tetragonal ordered Sn₀.₅Ge₁.₅Pb₃ (I4̄m2, tetragonal) (-3% equibiaxial strain in (001)) was studied in PET-MAD-S 1.6 (machine-learned potential), where its total energy per atom referenced to zero strain equals 10.14 meV per atom and its mean in-plane stress σ∥ (positive = tensile) equals -1.524 GPa.

Within HSE06, orthorhombic lithium trisilicate (Li₂Si₃O₇) (Pbcm, orthorhombic) (under uniaxial strain of +1.6% in the [100] direction, other dimensions fixed) is found to have a mean nearest-neighbour (NN) spacing of 1.662 Å, a minimum distance from O to its nearest neighbors of 1.582 Å and a distance from O to its farthest first-shell neighbor of 1.658 Å.

orthorhombic YSc₃In₂N₆ (Amm2, orthorhombic) (-3.6% equibiaxial strain in (001)) was studied in rSCAN (remark: doubtful), where its me* equals 0.36 m₀.

monoclinic ordered AuI₂Br₀.₅Cl₀.₅ (Pm, monoclinic) (fixed Cu₂I₄BrCl cell) was studied in PBEsol+D3, where its theoretical electronic band gap equals 0.54 eV.

Within HSE06+D3(BJ), monoclinic C₅H₄N₂O₂ (P2₁/m, monoclinic) (3 GPa) is found to have a volume of 8.5 Å^3/atom. In the lab, C5H4N2O2 (P21/m) at ambient pressure shows a volume of 10.17 Å³/atom (293 K, diffraction).

monoclinic YScO₄ (Cm, monoclinic) was studied in DD-r2SCANH, where its theoretical electronic band gap equals 6.21 eV.

ZnY2GeN4 (I-42m) was studied in B1WC, where its volume equals 14.4 Å^3/atom.

Within LDA, hexagonal AgCuIn₂ (P6̄m2, hexagonal) is found to have a N(E) within ~0.2 eV of EF of 0.337 states/eV per atom.

Within PBEsol, hexagonal MoPt₃ (P6₃/mmc, hexagonal) is found to have a N(E) within ~0.2 eV of EF of 0.717 states/eV per atom, a G_Hill of 113.1 GPa, a Young's modulus E in the Hill approximation of 301.0 GPa, a relative total energy (Pmmn phase taken as zero) of 51.85 meV per atom, a ν_VRH of 0.331 and a vL (polycrystal) of 4.872 km/s.

Within r2SCAN, trigonal BaSrZn₆In (P3̄m1, trigonal) (P3̄m1 chemical order, 100% hetero-pairs) is found to have a N(E) within ~0.4 eV of EF of 0.453 states/eV per atom and a total energy with respect to the P3m1-ordered phase of 0.973 meV per atom.

Within r2SCAN, 2H-CuGaO2 (P63/mmc) is found to have a lattice parameter a of 2.973 Å, a unit-cell parameter c of 11.46 Å, a ρ of 6.255 g/cm^3 and a mean nearest-neighbour (NN) spacing of 1.890 Å. In the lab, CuGaO2 (R-3m) shows a density of 6.034 g/cm³ (X-ray).

orthorhombic ordered Cd₀.₄Zn₀.₆S₀.₄Se₀.₆ (Imm2, orthorhombic) was studied in PBEsol, where its incompressibility equals 64 GPa.